Calculated properties

compound	symmetry	system	method	remark	result	lab value
AlNbTiC	P-6m2, No. 187	N replacing C, 12.5% N	LDA	-	density of states within about 0.4 eV of the Fermi level 0.369 states/eV per atom	-
YAs (yttrium monoarsenide)	-	thin film exposing the (001) face, about 12 Å thick	PBE	-	lattice constant a 4.120 Å; mean distance to the nearest neighbour 2.871 Å; height between the outermost atoms 8.887 Å	-
FePd (iron palladium)	R-3m, No. 166	(11-20) facet, 6.8 Å film	PBE	-	net moment 1.67 μB per atom	-
Ge3Si3N8	P-6	neutral Ge interstitial, 28-atom cell	PBE	-	largest shift of a host atom 0.085 Å	-
(100)-oriented Ni<sub>2</sub>Co<sub>3</sub>Si<sub>10</sub> surface	C2/m, No. 12	10.8 Å film	r2SCAN	-	density of states within about 0.2 eV of the Fermi level 0.347 states/eV per atom	-
(001)-oriented B1 aluminium nitride surface	-	22.2 Å film	PBE	-	ionization potential 4.65 eV	AlN (P63mc): ionisation energy 9.5 eV (air-exposed epitaxial film, unchanged after sputter and anneal, synchrotron ARUPS)
WNb<sub>3</sub>O<sub>8</sub>	C2/m, No. 12	-	PBE	-	calculated band gap 0.00 eV	-
(001)-oriented orthorhombic lithium superoxide surface	-	6.6 Å film	PBE	-	work function 4.85 eV	-
(010)-oriented ZnMgO<sub>2</sub> surface	Pmc2<sub>1</sub>, No. 26	5.6 Å film	HSE06@PBE	-	ionization potential 6.92 eV	-
(010)-oriented VNb<sub>2</sub>ScB<sub>4</sub> surface	Amm2, No. 38	5.0 Å film	r2SCAN	-	density of states within about 0.2 eV of the Fermi level 0.732 states/eV per atom	-
orthorhombic tridymite (SiO2)	C2221	-	r2SCAN	-	calculated smallest direct gap 6.194 eV	SiO2 (P42/mnm): optical gap 8.75 eV (single crystal, 290 K, optical absorption threshold)
Ni<sub>2</sub>Co<sub>3</sub>	C2/m, No. 12	-	MEAM (force field)	without LO-TO splitting	top optical phonon 307 cm⁻¹	-
Al<sub>2</sub>PAs	P-4m2, No. 115	-	HSE06@PBE	-	calculated widest gap near the Fermi level 1.933 eV; calculated gap between filled and empty levels 1.933 eV	-
AlCu<sub>2</sub>Ag	P3m1, No. 156	neutral Cu antisite on the Al site, 36-atom cell	r2SCAN	-	density of states within about 0.4 eV of the Fermi level 0.308 states/eV per atom	-
Sn3SSe5	P3m1	-	PBE+D3(BJ)	-	lattice constant a 3.806 Å; lattice constant c 17.90 Å	-
Ru2IrNi2Al5	P4mm	(110) surface, 4.2 Å film	PBEsol	-	work function 4.90 eV	-